DFT results

Compound; Space group; System; measured; Functional; Remark; Result
BaLu2O4; Cmcm; -; -; PBE0; -; "electronic dielectric constant 3.84; lowest optical phonon frequency at Γ 46 cm⁻¹; highest zone-centre phonon wavenumber with the longitudinal-optical (LO) correction 606 cm⁻¹"
CsPd₂Sb; P4/nmm; -; -; r²SCAN; -; cell volume per atom 33.3 Å³ per atom
TlGaTe₂; I4/mcm; -; -; r²SCAN; -; "modulus of rigidity 14 GPa; modulus of elasticity in tension 36 GPa"
Sc5As2; C2/c; (310) surface; -; r²SCAN; -; WF 3.39 eV
HgZnSeS; R3m; -; -; HSE; -; cell volume per atom 24.5 Å³ per atom
LiAgCl₄; C2/c; -; -; rev-vdW-DF2; -; magnetic moment 0.00 μB per atom
Sr4RuPd; C2/c; -; -; r²SCAN; -; computed band gap 0.00 eV
K2Pb2O3; I213; -; volume = 21.31 Å³/atom (diffraction); r2SCAN+rVV10; -; cell volume per atom 20.8 Å³ per atom
Sb₄Te₂Se; R3̄m; -; -; r2SCAN+D4, with independent particles; -; "193 nm k value of the film 1.43; film RI at 193 nm 0.91"
PbAl₂O₄; Ama2; -; -; Boltzmann equation in r2SCAN; -; "r2SCAN BTE coherent share of κ_lat at 300 K 16.73 %; κL anisotropy (max/min) at 300 K from the r²SCAN phonon BTE 1.50; lattice thermal conductivity along the least conductive direction at 300 K (BTE, r2SCAN) 1.83 W m-1 K-1; mean relative phonon linewidth at 300 K (r2SCAN) 2.8 %; isotropic average of the lattice thermal conductivity at 300 K at the r2SCAN level 2.21 W m-1 K-1"
Ba₂LaCu₂NbO₈; I4/mcm; -; -; r2SCAN+U; -; "modulus of rigidity 75 GPa; modulus of elasticity in tension 189 GPa"
YRu₂Ge₂; I4/mmm; -; volume = 17.56 Å³/atom (diffraction); r²SCAN; -; cell volume per atom 17.6 Å³ per atom
ikunolite (Bi₄S₃); -; -; density = 7.97 g/cm³ (ikunolite, natural mineral, about 8% of S replaced by Se, X-ray cell); rev-vdW-DF2; -; "ρ 7.79 g/cm³; energy relative to competing phases 28 meV/atom; electronic density of states at the Fermi level N(EF) 0.16 per eV per atom"
Ag₂CdSnSe₃S; Cm; -; -; r2SCAN+rVV10; -; cell volume per atom 26.6 Å³ per atom
CuInAl₄S₈; R3m; -; -; HSE; -; computed smallest direct gap 2.02 eV
HfNb₅C₄ (001); C2/m; -; -; r²SCAN; -; E_surf 2.75 J m-2
La₃InTe₆; Cmc2₁; -; -; r2SCAN+rVV10; without LO-TO splitting; highest phonon wavenumber at q = 0 (without LO–TO splitting) 180 cm⁻¹
CuGaSeS (100); Pmm2; -; -; r²SCAN; -; E_surf 0.53 J m-2
Sr₃Cu₄Ge₄; Immm; -; -; r²SCAN; -; "ρ 5.84 g/cm³; energy relative to competing phases 30 meV/atom; atomisation energy per atom 3.75 eV atom⁻¹; electronic density of states at the Fermi level N(EF) 0.40 per eV per atom"
PrCoGe₃ (100); I4mm; spin-restricted; -; r²SCAN; -; E_surf 1.03 J m-2
Ga₂Hf₅N₃; R3̄m; compare: mixture; -; RPBE against the same mixture relaxed again; -; E_RPBE(compound) − E_RPBE(competing-phase mixture) 13 meV/atom
Nb₂CrB₂; P4/mbm; -; -; r²SCAN; -; bulk modulus 267 GPa
ScPtAl (112̄4); P6₃/mmc; -; -; r²SCAN; -; WF 3.83 eV
SrCuGe₃; I4mm; -; -; r²SCAN; -; bulk modulus 72 GPa